With r²SCAN+U ΔSCF, scaled to measurement, we obtain for rhombohedral Sr<sub>2</sub>AgO<sub>2</sub>Cl in R-3m a predicted lowest Ce³⁺ 4f → 5d excitation energy of 2.75 eV.
With r²SCAN+U ΔSCF, scaled to measurement, we obtain for LaAl3O6 in C2/c a predicted lowest Ce³⁺ 4f → 5d excitation energy of 3.93 eV.
With PBEsol ΔSCF, scaled to measurement, we obtain for tetragonal barium hafnium oxide (Ba<sub>2</sub>HfO<sub>4</sub>) in I4/mmm a predicted lowest Ce³⁺ 4f → 5d excitation energy of 3.66 eV.
With r²SCAN+U ΔSCF, scaled to measurement, we obtain for tetragonal SrWO<sub>4</sub> a predicted lowest Ce³⁺ 4f → 5d excitation energy of 3.74 eV.